SCAN run on NbAl2 (space group P6/mmm, hexagonal) finished: cell volume per atom = 16.1 Å^3/atom
PBEsol run on RuRh3Sn8 (space group P422, tetragonal) finished: S-wave velocity of the polycrystalline material = 2.525 km s⁻¹, Debye temperature from elastic constants = 312.7 K
r2SCAN+rVV10 run on Zr2TiS2Se4 (space group P3m1, trigonal) finished: theoretical band gap Eg = 0.24 eV
MACE-MPA-0 (machine-learned potential) run on NbIr7 (space group Fm-3m, cubic) (remark: without LO-TO splitting) finished: highest phonon wavenumber at q = 0 (without LO–TO splitting) = 181 cm⁻¹
PBEsol run on SrCaPtAu (space group F-43m, cubic) finished: bulk modulus = 60 GPa
HISS run on SrO2 (space group Immm) finished: theoretical minimum direct energy gap = 5.536 eV
r²SCAN run on K2HgSiSe4 (space group I-42m), +2.4% uniaxial strain along [001], other dimensions held finished: static k value = 12.4
LAK run on kesterite Cu2CdGeSe4 (remark: doubtful: it includes the strain energy of another functional's geometry) finished: ΔEf = -0.44 eV per atom
GFN1-xTB (tight binding) run on anatase TiO2, +1% [110] uniaxial strain finished: cell volume per atom = 10.2 Å^3/atom; vs measured: unstrained TiO2 (I41/amd): volume = 11.36 Å³/atom (diffraction)
PET-OMat-S (machine-learned potential) run on cubic ZrAl3 finished: cell volume per atom = 17.3 Å^3/atom; vs measured: ZrAl3 (I4/mmm): volume = 17.28 Å³/atom (diffraction)
PET-MAD-S 1.6 (machine-learned potential) run on Ta2W3Ru2 (space group R-3m, rhombohedral) finished: cell volume per atom = 15.8 Å^3/atom
HSE06 run on Y2CuAgSn (space group Amm2, orthorhombic), pressurized to 6 GPa finished: lowest optical-branch frequency at the BZ center (negative for an imaginary mode) = 80.51 cm⁻¹